First-principles data

According to PBEsol, Ti2Pd3 (Cmcm) has a cell parameter a of 14.09 Å, a lattice constant b of 4.686 Å, a c of 4.559 Å, a ρ_calc of 9.159 g/cm3, an average nearest-neighbor distance of 2.611 Å and a shortest interatomic distance of 2.590 Å. Experiment gives Ti2Pd3 (Cmcm) a = 14.33, b = 4.64, c = 4.61 Å (diffraction, on the paper's own axes).
At the r2SCAN+SOC level, V_Ge (q = 0) in monoclinic ordered Si0.5Ge0.125Sn0.375 (#3) (32-atom host supercell) shows a density of states within about 0.4 eV of the Fermi energy of 0.163 states/eV per atom.
At the WC level, monoclinic TiVO4 (#4) shows an average volume per atom of 11.0 Å³/atom.
At the PBEsol level, rhombohedral LaLuCO (#160) shows an E_f of -1.60 eV atom⁻¹.
According to PBE, CuCo2S4 (Fd-3m) has a cell parameter a of 9.479 Å, a ρ_calc of 4.830 g/cm3, an average nearest-neighbor distance of 2.255 Å and a Cu–neighbour distance averaged over the 4 closest atoms of 2.266 Å. Experiment gives it a = 9.482 Å (spinel) and a density of 4.8 g/cm³ (carrollite).
At the PBEsol level, tetragonal GdYN2 (#123) shows a softest optical mode frequency at q = 0 (negative if unstable) of 142.9 cm⁻¹.
At the PBEsol level, Au_Pt in orthorhombic MoPt (#51) (6.25% Au-doped) shows a cell parameter a of 4.461 Å, a lattice constant b of 2.722 Å, a c of 4.918 Å, a mean distance between the dopant and its 12 nearest neighbours of 2.787 Å and a relative change in volume per atom of 0.394 %.
According to PBEsol, Hf3SiO8 (Immm) has a highest zone-center phonon frequency of the computed cell of 830.8 cm⁻¹ and an excess enthalpy over a mechanical mixture of P42/mnm HfO2 and P42/mnm SiO2 of 103.3 meV atom⁻¹.
According to LDA, orthorhombic ordered Zr0.5Ti0.5Si2(110) surface (#22) (8.5-Å-thick slab) has a workfunction of 4.23 eV.
At the PBE level, a freestanding sheet of AlGa3Se2S2 (remark: doubtful) shows a CBM depth below vacuum of 3.68 eV.
At the r2SCAN level, monoclinic ordered W0.8Mo0.2(110) surface (#12) (8.5-Å-thick slab) shows a workfunction of 4.42 eV.
At the PBEsol level, Te_I in a sheet of NbS2I2 (25% Te-doped) (remark: doubtful) shows a workfunction of 5.12 eV.
At the PBE level, epsilon-TaN(10-10) surface (#189) (7.5-Å-thick slab) (remark: doubtful: it includes the strain energy of another functional's geometry) shows a γ_surf of 2.72 J m-2.
At the LDA level, rhombohedral In4NP2As(11-20) surface (#160) (8.2-Å-thick slab) (remark: doubtful: it includes the strain energy of another functional's geometry) shows a γ_surf of 0.61 J m-2.
According to PBEsol, cubic AlAg3 (#221) has an average volume per atom of 16.2 Å³/atom.
At the PBEsol level, V_O (q = 0) (next to 2 Hf and 1 Zr) in monoclinic Hf2ZrTiO8 (#6) (24-atom supercell, elemental reference states) (remark: doubtful: it includes the strain energy of another functional's geometry) shows an E_f of 6.18 eV.